Simulation summary

Formula & Space group & System & Functional & Remark & Calculated lowest direct band-gap energy E_dir [eV] & lab value \\
\hline
orthorhombic germanium monosulfide & - & - & LDA (VWN) & - & 1.093 & smallest direct gap = 1.6 eV (single crystal, room-temperature absorption) \\
TiGeO4 (100) surface & #31 & 4.4 Å slab & LDA+U & - & 1.348 & - \\
W2MoS5Se & #8 & atomically thin sheet, 2-layer-thick film & r2SCAN+D3(BJ) & - & 1.534 & - \\
InGaS3 & C2/m & (100) surface, 8.0 Å film & LDA & - & 1.536 & bulk InGaS3 (P61): band gap = 2.73 eV (imaging spectroscopic ellipsometry) \\
BaHgO2 & R-3m & (11-20) surface, 8.4 Å film & PBE & - & 2.330 & - \\
In2SeS & #164 & - & r2SCAN+D4 & - & 0.940 & - \\
Te8Se (100) surface & #5 & 3.7 Å slab & HSE06@PBE & - & 1.824 & - \\
chalcopyrite copper indium diselenide & #122 & - & HSE06+D3(BJ)-ATM & - & 0.619 & band gap = 1.04 eV (chalcopyrite, single crystal, 300 K, spectroscopic ellipsometry) \\
Bi2Te2S & #166 & atomically thin sheet, number of layers: 1 & PBE0@PBE & - & 2.405 & bulk Bi2Te2S (R-3m): band gap = 0.22 eV (polycrystal, from the Seebeck coefficient against temperature) \\
yttrium nitride (YN) & - & thin (001)-oriented layer, slab thickness of about 12 Å & LDA (VWN) & doubtful: the gap is so narrow that the bands may be crossed or inverted & 0.047 & - \\
Pt4Tl2Bi3I3 & #8 & - & HSE06 & - & 0.785 & - \\
2H-tungsten ditelluride & #194 & - & HSE06 & - & 1.359 & - \\